Computed values

* dolomite-type MnSn(BO3)2(01-12) slab, top layer a half layer of B2O2, then 2 O: r2SCAN+U outer atoms move out from slab middle (O) -0.17 Å, outer atoms move out from slab middle (B) -0.58 Å
* SrTiO3 (strontium titanium oxide) [Imma], Li replacing Sr (Li_Sr): DD-RSH-CAM (remark: By its imaginary polar vibration the perfect crystal would distort at 0 K, and these numbers are for the undistorted form) transition level above valence band (+1/-1) 1.14 eV, transition level below conduction band (+1/-1) 3.17 eV
* MgZn2N2 [P-3m1], Li replacing Zn (Li_Zn), at the chemical potentials of the host's decomposition phases: r2SCAN with HSE06 band edges formation energy with Fermi level in mid gap 0.62 eV
* Ag4HgGe2S7 [Cc], Hg-on-Ge antisite defect (Hg_Ge), Wyck. 4a, frac. coords. 0.35 0.33 0.78, most defect-favoring growth limit: r2SCAN with HSE06 band edges (remark: further charges may be stable) formation energy with Fermi level at valence band top (charge 0) 1.79 eV, formation energy with Fermi level at valence band top (charge -2) 2.97 eV
* Ta2PdSe5 [Cmcm]: r2SCAN+rVV10 formation energy -0.79 eV per atom
* δ-gallium monoselenide: r2SCAN+rVV10 volume 24.6 Å³ per atom [observed: volume = 24.41 Å³/atom (diffraction)]
* Ge(SO3)2 [P2_1/c], Cl replacing O (Cl_O), Wyckoff 4e, x = 0.3, y = 0.72, z = 0.59: r2SCAN with HSE06 band edges zero phonon line (hole capture at charge 0) 2.63 eV, relaxation energy (hole capture at charge 0) 1.42 eV, mean phonon energy (hole capture at charge 0) 53 meV, lower bound on the Huang Rhys factor (hole capture at charge 0) 26.9, classical barrier to nonradiative capture (hole capture at charge 0) 0.26 eV, emission peak if radiative (hole capture at charge 0) 1.21 eV
* 3R-molybdenum(IV) telluride, (Mo_Te + Te_Mo) defect complex, charge: 0: r2SCAN+rVV10 energy to exchange two nearby atoms 6.12 eV